First-principles data

According to DFT (r2SCAN), GaRhCl6 [Fdd2] has an atomic volume of 23.1 A^3/atom. At the r²SCAN+rVV10 level, Th2N2IBr [#99] shows an atomic volume of 23.9 A^3/atom. When MgSiO3 (R-3) is measured, the volume is 8.75 Å³/atom (diffraction). At the DFT (r2SCAN) level, akimotoite (MgSiO3) [R-3] shows an atomic volume of 8.8 A^3/atom. According to hybrid DFT (HSE06), LuInS3 [R-3] has an atomic volume of 23.0 A^3/atom. According to r²SCAN+rVV10, PtPb2 intermetallic [#140] has an atomic volume of 23.4 A^3/atom. At the DFT (r2SCAN) level, gadolinium ruthenium silicide (GdRu3Si2) [#191] shows an atomic volume of 16.1 A^3/atom. According to DFT (r2SCAN), Ta3WB4 [Amm2] has an atomic volume of 11.0 A^3/atom. According to r²SCAN+rVV10, ScPSe [P4/nmm] has an atomic volume of 18.0 A^3/atom.